DFT results

According to r2SCAN, Ga12O17F [Cm] has a volume of 11 Å³ per atom.

According to PBEsol, a (110) slab of LaWB4 [Pbam] has a specific surface energy of 2.3 J/m2.

At the r2SCAN+rVV10 level, MgBe2S3 [Cc] shows a volume of 17 Å³ per atom.

According to r2SCAN+rVV10, TiSn4S6 [Cc] has a volume of 27 Å³ per atom.

According to r2SCAN, a (001) slab of MgCoIn [P42/mmc] has a work function Φ of 3.7 eV.

According to r2SCAN+rVV10, K2Hg2CdS4 [Pbcn] (temperature: 300) has a κL along the highest-κ direction at room temperature (r2SCAN, BTE) of 1.11 W/m-K, an isotopically pure average lattice thermal conductivity at room temperature (r2SCAN, BTE) of 0.90 W/m-K, a τ_4ph⁻¹/τ_tot⁻¹ for heat-carrying modes (r2SCAN-BTE, T = 300 K) of 16.6 %, a thermal-conductivity-weighted median phonon mean free path at room temperature from r2SCAN BTE calculations of 14.0 nm, a lattice thermal conductivity along the a axis at room temperature from the Boltzmann transport equation with r2SCAN of 0.92 W/m-K and a component of the lattice thermal conductivity tensor along b at room temperature (DFT-r2SCAN, BTE) of 1.11 W/m-K.

According to HSE06, Mg2CdTe3 [Imm2] has a calculated lowest direct bandgap of 2.69 eV.

At the r2SCAN level, BaSrBiAlO6 [I-4] shows a mass per unit volume of 7.11 g/cm3 and an atomization energy per atom of 5.13 eV per atom.

According to r2SCAN+D4, Zr2CI2 [P-3m1] has a bulk modulus of 46 GPa.

At the r2SCAN level, SiP4 [R-3m] shows a r.m.s. velocity on the Fermi surface of 12.02 10⁵ m/s, an ωp (E ∥ a) of 8.74 eV, a b-axis plasma energy ħω_p of 8.74 eV and a c-axis plasma frequency of 9.07 eV.

Experiment gives BeTe (zincblende, F-43m) a band gap of 2.7 eV. According to HSE06, NiAs-type BeTe has a calculated energy gap of 0.0 eV.

At the r2SCAN level, the (102) surface of Ba4Pb2Ti4SnNb4O24 [P-42m] (remark: perhaps lowered by a distortion) shows a specific surface energy of 1.1 J/m2.

According to r2SCAN, AcRh3O6 [C2/m] has a mass per unit volume of 7.53 g/cm3, an energy relative to competing phases of 9 meV per atom and an atomization energy per atom of 5.31 eV per atom.

According to r2SCAN, ScAl7As [P4/nmm] (no spin) has a volume of 18 Å³ per atom.

At the r2SCAN+rVV10 level, the (10-11) surface of TlEu6Ag3Te14 [P63/mcm] (remark: may be polar) shows a specific surface energy of 0.5 J/m2.

According to r2SCAN+U, Cu2SO4 [Fddd] has a volume of 12 Å³ per atom.

At the r2SCAN, for the best-conducting or the mean polarisation level, BaAcC4 [C2/m] (wavelength: 633, thickness: 10) shows a first plasmon energy Ep (best-conducting or mean polarisation) of 2.24 eV.

According to r2SCAN, Hf2CN [I41/amd] has a bulk modulus of 264 GPa.

According to r2SCAN+rVV10, VSbO4 [P21/m] has a bulk modulus of 29 GPa.

According to r2SCANh, of the electrons alone, at long wavelengths, CsGaHf2O6 [Immm] has a refractive index anisotropy (Δn) of 0.161 and a n of 1.800.

According to r2SCAN, rock-salt TiN [Fm-3m] (spin-orbit: if heavy) has a phonon-limited resistivity at room temperature along the most conductive direction (r2SCAN, with any spin-orbit correction) of 16.48 μΩ-cm, a maximum-to-minimum directional resistivity ratio from r2SCAN with any spin-orbit coupling correction of 1.00, a phonon-limited resistivity at 77 K from the Ziman formula (r2SCAN, including any spin-orbit correction) of 1.19 μΩ-cm, a relative increase in electron-phonon resistivity with temperature at room temperature in r²SCAN (spin-orbit correction included, if any) of 0.435 % per K, a Drude relaxation time at room temperature (r2SCAN, with any spin-orbit correction) of 4.8 fs and a r2SCAN plasma energy including any spin-orbit correction of 7.86 eV.

According to DD-RSH-CAM, MgAl2O4 [P4122] has a calculated energy gap of 9.2 eV.

At the r2SCAN level, YRhC [P42/mmc] shows a mass per unit volume of 6.85 g/cm3, an energy relative to competing phases of 69 meV per atom, an atomization energy per atom of 6.25 eV per atom and a D(EF) of 0.48 per eV per atom.

According to r2SCAN, Ca3Al2Ge3O12 garnet has a conduction-band density of states effective mass of 0.39 m_0, a m*_DOS,h of 10.58 m_0, a closest approach in energy of the next band to the lowest conduction band in the vicinity of the CBM of 1.79 eV, a lightest principal electron mass of 0.39 m_0, an electron effective mass in the heaviest direction of 0.39 m_0 and an energy separation between the CBM and the opposite-spin conduction band edge of 0.00 eV.

According to r2SCAN, Nb5Co4CuAl2Ge3 [I-4m2] has a magnetic moment per atom of 0.0 μB per atom.

At the PBEsol level, Cs2Cl [P-3m1] shows a line resistivity at 8 nm linewidth and 300 K (square cross-section) of 41.5 μΩ-cm.

According to r2SCAN, SmLu3O6 [Ia-3] (remark: 4f moments left out) has a magnetic moment per atom of 0.0 μB per atom.

According to r2SCAN+U, TlBaCuO2 [Pnma] has a ΔHf of -1.5 eV per atom.

According to r2SCAN+rVV10, from the Fermi surface, YGe3 [Cmcm] has a mean intraband plasma frequency of 5.17 eV.

According to r2SCAN+U, Reuss's bound at 300 K, high-pressure orthorhombic WO2 has a bulk modulus at room temperature (Reuss average, r2SCAN+U) of 223.9 GPa.

At the r2SCAN level, a (110) slab of MnFeNi2B4 [Pmm2] shows a specific surface energy of 2.1 J/m2.

According to r2SCAN, CoCu6Ga3 [P4/mmm] has a hyperbolic bandwidth of 0.00 eV, a chroma √(a*² + b*²) of 17, a L* colour parameter of 81, a CIELAB a* of 5, a color coordinate b* of 16 and a minimum principal-axis plasma energy ħω_p,min of 5.78 eV.